| compound | symmetry | system | method | remark | result | expt. |
|---|---|---|---|---|---|---|
| Pb3In2O6 | I4/mmm | - | PBE | - | theoretical band gap E_g 1.36 eV | - |
| monoclinic AgAuPdSn | Pm, monoclinic | - | PET-OMat-S (machine-learned potential) | - | incompressibility 97 GPa | - |
| tetragonal HfAgSi₂ | P4/nmm, tetragonal | - | PET-OMAD-S (machine-learned potential) | without LO-TO splitting | ω_max(Γ) 316 cm⁻¹ | - |
| LiBaBi | P-6m2 | - | PBE | - | theoretical band gap E_g 0.40 eV | - |
| tetragonal GaVO₄ | P-42₁m, tetragonal | - | LDA | - | theoretical band gap E_g 0.62 eV | - |
| tetragonal LaAlSi | I4₁md, tetragonal | biaxial ε_∥ = +2%, (001) plane | PET-OMat-S (machine-learned potential) | - | energy difference ΔE with respect to the unstrained lattice 7.278 meV atom⁻¹; mean in-plane stress (negative in compression) 2.432 GPa | - |
| rhombohedral Y₂Al₅N₇ | R-3m, rhombohedral | - | PET-MAD-S 1.6 (machine-learned potential) | - | volume 10.0 Å3/atom | - |
| tetragonal TaSbO₅ | I4mm, tetragonal | at 5 gigapascals | HSE06@PBE | - | theoretical band gap E_g 3.80 eV | - |
| rhombohedral YAlO₃ | R3m, rhombohedral | - | PBEsol | without LO-TO splitting | ω_max(Γ) 674 cm⁻¹ | - |
| HfSnO4 | Cmmm | -1.2% uniaxial strain along [100] | PBEsol | - | lattice constant a 6.692 Å; cell length b 6.818 Å; c-axis lattice parameter 3.210 Å; ρ_calc 8.188 g/cc; average distance from each atom to its closest neighbor 2.061 Å; minimum first-shell distance around O 2.049 Å | - |
| WMo₂S₆ | - | two-dimensional crystal, biaxial in-plane strain ε = +0.8% | HSE06@PBE | - | conduction band minimum below the vacuum level 3.73 eV | - |
| tetragonal Pb₄SnTe₅ | I4/mmm, tetragonal | - | PET-MAD-S 1.6 (machine-learned potential) | without LO-TO splitting | ω_max(Γ) 115 cm⁻¹ | - |
| hexagonal Ca₆GaN₅ | P6₃/mcm, hexagonal | keeping the Sr₆GaN₅ lattice | PBE | - | incompressibility 26 GPa | - |
| PdTiMoSe₆ | - | two-dimensional crystal | vdW-DF-cx | - | density of states within about 0.2 eV of the Fermi energy 0.208 states/eV per atom | - |
| K2NaYF6 | Fm-3m | - | PBE | - | electron effective mass 0.56 m₀ | - |
| tetragonal Ruddlesden-Popper Sr3Hf2O7 | I4/mmm | at 1.5 GPa | r2SCAN | - | theoretical band gap E_g 4.28 eV | - |
| rhombohedral ordered CdHf₀.₅Ti₀.₅O₃ | R3, rhombohedral | - | mBJ | - | theoretical band gap E_g 3.63 eV | - |
| Nb4C3Ge | P63/mmc | - | PBEsol | - | density of states within about 0.4 eV of the Fermi energy 0.408 states/eV per atom | - |
| WMoRu6 | P-6m2 | -1% uniaxial strain along [0001] | PBE | - | mean transverse strain ε_trans 0.264 % | - |
| orthorhombic ordered MoSe₁.₅Te₀.₅ | Imm2, orthorhombic | - | LDA | - | hole conductivity effective mass (directional harmonic mean) 1.134 m₀ | - |
| cubic Laves phase HfZn₂ | - | - | r2SCAN | - | formation energy from the elements -0.25 eV/atom | - |
| cubic perovskite LaAlO₃ | - | biaxial ε_∥ = +1.5%, (001) plane | GW (G0W0 from PBE) | - | theoretical band gap E_g 4.48 eV | unstrained LaAlO3 (R-3c): band gap 5.6 eV (single crystal, optical measurement) |
| TiN | - | - | LDA | - | density of states within about 0.2 eV of the Fermi energy 0.393 states/eV per atom; mean magnitude of the group velocity on the Fermi surface 7.433 10⁵ m/s | - |
| orthorhombic KScHf₂O₆ | Amm2, orthorhombic | - | PBEsol | doubtful | electron effective mass 1.78 m₀ | - |
| Au3NiSn4 | P2/m | - | PET-OMat-S (machine-learned potential) | - | isotropic shear modulus μ (Hill approximation) 21.49 GPa; Hill-averaged Young's modulus 59.07 GPa | - |
| trigonal Ru₄Ir₃ | P3m1, trigonal | at 3 gigapascals | PBE | - | theoretical band gap E_g 0.00 eV | - |
| Al2B4N5As | Amm2 | - | HSE06@PBE | - | theoretical E_g^dir 1.412 eV | - |
| trigonal ordered Ga₀.₅Al₀.₅As | P3m1, trigonal | biaxial ε_∥ = +3.6%, (0001) plane | HSE06@PBE | - | theoretical E_g^dir 1.065 eV | - |
| monoclinic PdAu₄Cu₃Sn₄ | C2/m, monoclinic | +0.8% [010] uniaxial strain | WC | - | theoretical band gap E_g 0.00 eV | - |
| tetragonal SnCuO₂ | P4mm, tetragonal | - | r2SCAN | - | total density of states (TDOS) at E_F 0.358 states/eV per atom; mean magnitude of the group velocity on the Fermi surface 3.945 10⁵ m/s | - |
| Bi₂InSbS₆ | - | two-dimensional crystal | PBEsol | - | hole conductivity effective mass (directional harmonic mean) 0.801 m₀ | - |
| tetragonal Bi₂TiAlO₆ | I4/m, tetragonal | at 12 gigapascals | PBE | - | density of states within about 0.2 eV of the Fermi energy 0.317 states/eV per atom | - |